DFT results

* tetragonal SrCaCr₂O₈ (I4̄m2, tetragonal): HSE06 calculated widest band gap in the vicinity of the Fermi level 3.928 eV, calculated E_LUMO − E_HOMO 3.928 eV
* thortveitite-type Sc₂Ge₂O₇, Ge-site Re (ReGe), substitution level 1/6: r²SCAN (remark: doubtful: two programs disagree under PBEsol) largest local magnetic moment (spin contribution) 0.520 μ_B
* tetragonal Co₆HfZr₂Si₆ (I4/mmm, tetragonal), Si-site Bi (BiSi) (site 1 of 3), 4.17% Bi doping: SCAN+rVV10 density of states N(E) averaged over approximately EF ± 0.4 eV 0.495 states/eV per atom
* rhombohedral Mg₂La₃Al₇ (R3̄m, rhombohedral), neutral Mg monovacancy (VMg), calculated in a cell of 48 atoms: HSE06 density of states N(E) averaged over approximately EF ± 0.4 eV 0.315 states/eV per atom
* monoclinic MgMnF₄ (C2/c, monoclinic): PET-OMat-S (machine-learned potential) arithmetic mean of the Voigt and Reuss shear moduli 35.16 GPa, Young's modulus (Voigt–Reuss–Hill average) 91.60 GPa, Poisson's ratio from the Hill-averaged bulk and shear moduli 0.303, longitudinal sound speed in the polycrystalline material 5.891 km/s, polycrystalline transverse sound velocity 3.134 km/s, Debye temperature ΘD from the average sound velocity 455.4 K
* orthorhombic V₃W₃Mo₂ (010) (Immm, orthorhombic), 10.9 Å thick layer: HSE06 density of states N(E) averaged over approximately EF ± 0.2 eV 0.579 states/eV per atom
* cubic double perovskite Sr₂AlNbO₆, Al-site Pb (PbAl), substitution level 1/4: AM05 (remark: doubtful) total spin magnetic moment of the cell 0.327 μ_B, largest local magnetic moment (spin contribution) 0.093 μ_B
* trigonal TiV₃C₂P₂ (P3m1, trigonal): PET-OMat-S (machine-learned potential) volume per atom 11.5 Å3/atom
* orthorhombic GaTaO₄ (Cmmm, orthorhombic), O-site S (SO) (next to 1 Ga and 2 Ta), substitution level 1/16: r²SCAN energy of substitution 4.35 eV
* two-layer pseudowollastonite (CaSiO₃) (C2/c, monoclinic), Si-site Ga (GaSi) (site 1 of 2), substitution level 1/6: r²SCAN total spin magnetic moment of the cell 1 μ_B, largest local magnetic moment (spin contribution) 0.251 μ_B
* rhombohedral Cd₇Se₆Te (R3m, rhombohedral), neutral Cd monovacancy (VCd) (site 7 of 7), calculated in a cell of 42 atoms: MGGAC calculated E_LUMO − E_HOMO 0.000 eV
* trigonal GdLa₂O₃ (P3̄m1, trigonal): PBEsol+SOC density of states N(E) averaged over approximately EF ± 0.2 eV 0.505 states/eV per atom, largest local magnetic moment (spin contribution) 6.626 μ_B, maximum absolute m_orb over all atomic sites 0.104 μ_B
* rhombohedral BaB₂PbO₆ (R3̄, rhombohedral), O-site P (PO), substitution level 1/24: r²SCAN total spin magnetic moment of the cell 1 μ_B, largest local magnetic moment (spin contribution) 0.333 μ_B
* monoclinic Ta₄W₃ (010) (Cm, monoclinic), 4.8 Å thick layer: EAM (force field) surface energy per unit area 2.59 J m⁻²
* scheelite-type ScVO₄ (I4₁/a, tetragonal), vanadium-site Ta (Ta_V), substitution level 1/8: LDA calculated widest band gap in the vicinity of the Fermi level 2.372 eV, calculated E_LUMO − E_HOMO 2.372 eV; vs experimental value: undoped ScVO4 (I41/amd): optical gap = 3.49 eV (77 K, lowest band of the luminescence excitation spectrum)
* beta-BiFeO3 (Pnma), (100) surface, 11.1 Å film: r2SCAN+rVV10 (remark: not the ground state) conduction band minimum below the vacuum level 4.76 eV
* trigonal Ca₃Al₄Sn₂ (P31m, trigonal), neutral Ca-on-Sn antisite defect (CaSn), 54-site supercell, all Δμ = 0 relative to the elemental phases: MACE-MPA-0 (machine-learned potential) E_form 2.12 eV
* TiNiGa (P-62m), (10-10) surface, 11.6 Å film: SevenNet-0 (machine-learned potential) surface energy per unit area 1.73 J m⁻²
* WMoSSe3 (Pm), sheet, 1 layer: r²SCAN calculated lowest direct bandgap 1.609 eV
* triclinic BiTaO₄ (P1̄, triclinic), Bi-site Cd (CdBi) (site 1 of 2), substitution level 1/4: HSE06 calculated widest band gap in the vicinity of the Fermi level 3.017 eV, calculated E_LUMO − E_HOMO 0.770 eV, total spin magnetic moment of the cell 1 μ_B, largest local magnetic moment (spin contribution) 0.227 μ_B; vs experimental value: undoped BiTaO4 (P-1): band gap = 2.77 eV (powder, UV-visible diffuse reflectance)
* hexagonal NbIrCo (112̄0) (P6₃/mmc, hexagonal), 8.4 Å thick layer: SevenNet-0 (machine-learned potential) surface energy per unit area 1.41 J m⁻²
* rhombohedral SnGe₃ (R3̄m, rhombohedral), neutral Sn-on-Ge antisite defect (SnGe) (site 3 of 3), calculated in a cell of 32 atoms: r²SCAN density of states N(E) averaged over approximately EF ± 0.4 eV 0.060 states/eV per atom
* chalcopyrite AgAlS₂ (I4̄2d, tetragonal), neutral Al monovacancy (VAl), 40-site supercell, all Δμ = 0 relative to the elemental phases: LDA (remark: doubtful: it includes the strain energy of another functional's geometry) E_form 5.98 eV
* tetragonal ScZr₂InN (P4/mmm, tetragonal): LDA density of states N(E) averaged over approximately EF ± 0.4 eV 0.678 states/eV per atom
* TiTa5Al2C4 (P-3m1), Sc substituting for Ta (site 2 of 3), 1 in 20: HSE06 density of states N(E) averaged over approximately EF ± 0.4 eV 0.243 states/eV per atom
* orthorhombic In₈GaBi₂ (Immm, orthorhombic): vdW-DF3-opt1 density of states N(E) averaged over approximately EF ± 0.4 eV 0.463 states/eV per atom
* rhombohedral VZrCN (112̄0) (R3̄m, rhombohedral), 4.6 Å thick layer: r²SCAN density of states N(E) averaged over approximately EF ± 0.2 eV 0.408 states/eV per atom
* Al3BAs2P2 (Cm): PBEsol bulk modulus 89 GPa
* Ga6AlAsSb6 (Imm2), neutral Al-on-Sb antisite (site 3 of 3), 28-atom cell: HSE06 calculated widest band gap in the vicinity of the Fermi level 0.315 eV, calculated E_LUMO − E_HOMO 0.000 eV
* tetragonal CaZr₄Zn₅ (101) (P4/mmm, tetragonal), 6.6 Å thick layer: PET-OMat-S (machine-learned potential) surface energy per unit area 1.37 J m⁻²
* FrTl2Cl3 (I4/mmm): N12-SX calculated electronic band gap 4.19 eV
* monoclinic KC₂N₂I (C2/m, monoclinic), neutral K monovacancy (VK), 24-site supercell, all Δμ = 0 relative to the elemental phases: LDA (remark: doubtful: it includes the strain energy of another functional's geometry) E_form 5.27 eV